{"formula": "hexagonal PdCaAs", "sg": "#187", "xc": "PBEsol", "elastic Debye temperature [K]": 272.7}
{"formula": "CsCl-type CoTi", "xc": "WC", "magnetic moment [μB/atom]": 0.4}
{"formula": "Cu2InSn", "sg": "Pmc21", "xc": "r2SCAN", "remark": "doubtful", "density of states within about 0.2 eV of the Fermi level [states/eV per atom]": 0.326}
{"formula": "monoclinic trizinc diantimonide", "sg": "#12", "case": "-2.4% biaxial strain in the (010) plane", "xc": "PET-MAD-S 1.6 (machine-learned potential)", "energy relative to the unstrained cell [meV/atom]": 8.144, "mean in-plane stress, positive in tension [GPa]": -2.203}
{"formula": "rhombohedral Na₆BaSb", "sg": "#166", "xc": "WC", "volume [Å³/atom]": 35}
{"formula": "cubic CrRb₃Te₄", "sg": "#217", "xc": "SevenNet-l3i5 (machine-learned potential)", "volume [Å³/atom]": 42}
{"formula": "TiPtTe4", "sg": "P2/m", "xc": "PBEsol+DMFT", "largest lasting moment of a d shell in the paramagnet [μB]": 0.281, "largest instantaneous moment of a d shell [μB]": 1.549, "mass enhancement of the quasiparticles": 1.214}
{"formula": "trigonal Hg₃Zn₃S₄Te₂", "sg": "#156", "xc": "r2SCAN", "volume [Å³/atom]": 26}
{"formula": "orthorhombic Al₃CoNi₂", "sg": "#65", "case": "on the lattice of Ru2CoAl3", "xc": "BEEF-vdW", "density of states within about 0.2 eV of the Fermi level [states/eV per atom]": 0.561, "spin polarisation near the Fermi level [%]": -13.10, "largest spin moment on one atom [μB]": 0.621}
{"formula": "cubic ZrK₂PoO₆", "sg": "#225", "xc": "r2SCAN", "shear modulus (Hill average) [GPa]": 99.59, "Young's modulus (Hill average) [GPa]": 244.2, "elastic constant C11 [GPa]": 335.7, "elastic constant C12 [GPa]": 54.86, "elastic constant C44 [GPa]": 78.91}
{"formula": "monoclinic Ni₃Fe₄Pt", "sg": "#5", "case": "+3% uniaxial strain along [100]", "xc": "PET-OMat-S (machine-learned potential)", "energy relative to the unstrained cell [meV/atom]": 6.524, "uniaxial stress, positive in tension [GPa]": 5.458}
{"formula": "A15 AuTa₃", "xc": "r2SCAN", "volume [Å³/atom]": 18, "expt.": "volume 17.78 Å³/atom (diffraction)"}
{"formula": "trigonal AgCu₄Ir", "sg": "#156", "case": "+3% uniaxial strain along [11-20]", "xc": "BEEF-vdW", "remark": "doubtful: the average over energy may be far from the value at the Fermi level itself, and can even change the other way", "density of states within about 0.2 eV of the Fermi level [states/eV per atom]": 0.568}
{"formula": "monoclinic Zr₂HfGaN₄", "sg": "#10", "case": "on the lattice of ScHfZr2N4", "xc": "PBEsol", "bulk modulus [GPa]": 218}
{"formula": "cubic TiKCs₂F₆", "sg": "#225", "case": "-2.25% biaxial strain in the (111) plane", "xc": "r2SCAN", "volume [Å³/atom]": 18, "expt.": "unstrained TiKCs2F6 (Fm-3m): volume 18.93 Å³/atom (diffraction)"}
{"formula": "monoclinic Pb₂Cu₄SeSTe₄", "sg": "#8", "xc": "PET-OMAD-S (machine-learned potential)", "remark": "without LO-TO splitting", "highest zone-center phonon [cm-1]": 318}